DFT results

Task: estimate the DFT (PBEsol) result for sodium trichloride (NaCl₃) (space group No. 166).
Answer: crystal density 1.845 g/cc, average nearest-neighbor distance 2.409 Å, a-axis length 4.359 Å, c 21.23 Å and Na-site bond length averaged over the 6 nearest neighbours 2.817 Å

Q: What does DFT (r2SCAN) give for Zn₅Ir₆Al (space group No. 71) ([100] axis strained uniaxially by -1%)?
A: The DOS within ~0.4 eV of EF is 0.656 states/eV per atom, the E(ε) − E(0) is 1.212 meV/atom and the uniaxial tensile stress (negative in compression) is -2.841 GPa.

Q: What does DFT (LDA) give for NaCl-type neptunium monoselenide?
A: The B0 is 95 GPa.
When NpSe (Fm-3m) is measured, the bulk modulus is 60 GPa.

Task: estimate the OFR2 result for Y₂CuZn₄Ga₃ (space group No. 115) (remark: doubtful: it includes the strain energy of another functional's geometry).
Answer: E_f -0.44 eV atom⁻¹